When Co2Hf3Si4 [C2/m, no. 12] is calculated with WC, the computed energy gap is 0.00 eV. When a (100)-oriented InSbTe4 surface [C2/m, no. 12] (thickness t = 11.1 Å) is calculated with PET-OMAD-S (machine-learned potential), the specific surface energy is 0.20 J m⁻². When a (110)-oriented Tl2RuCl2Br4 surface [C2/m, no. 12] (thickness t = 17.0 Å) is calculated with HSE (remark: doubtful: this k-mesh is coarse for a metal), the E_vac − E_CBM is 5.57 eV. When Al2Se2Te [I4_1md, no. 109] is calculated with PET-OMAD-S+D3(BJ) (machine-learned potential), the bulk modulus K is 26 GPa. When S substituting for O (site 1 of 3) in Ba5Co5O14 [P-3m1] (1 in 14) is calculated with GGA-PBEsol, the total magnetic moment per cell is 11 μB and the maximum local spin moment is 2.587 μB. We ran PET-OMat-S (machine-learned potential) on a (100)-oriented HfPtPd2 surface [I4/mmm, no. 139] (thickness t = 7.9 Å) and found that its specific surface energy is 1.87 J m⁻². We ran r²SCAN+rVV10 on Ag2TcI6 [R-3, no. 148] and found that its N(E) within ~0.4 eV of EF is 0.835 states/eV per atom. We ran HISS on WSSe [Pm, no. 6] and found that its computed smallest direct gap is 2.079 eV and its harmonic mean of the directional hole effective masses is 0.651 m_0. In the lab, WSSe (alloy, P63/mmc) shows an optical gap of 1.77 eV (1 layer, micro-photoluminescence peak). When Sn2Ge2S6SeTe [Cm, no. 8] is calculated with r²SCAN, the ΔHf is -0.28 eV per atom. When a (10-10) slab of SrMgGa4 (~12 Å thick, indexed on the ordered crystal's axes, outermost Ga replaced by Pb) is calculated with MS-PBEl, the computed energy gap is 0.00 eV. We ran PET-MAD-S 1.6 (machine-learned potential) on a neutral Po vacancy in antifluorite K2Po (24-site supercell, μ_Po at the Po-rich limit) and found that its defect formation enthalpy ΔHf is 3.78 eV. When Zn at the Bi position in monoclinic Ba2BiSbO6 (1 of 4 replaced) is calculated with DFT-LDA (remark: doubtful: it includes the strain energy of another functional's geometry), the energy of substitution is 0.52 eV.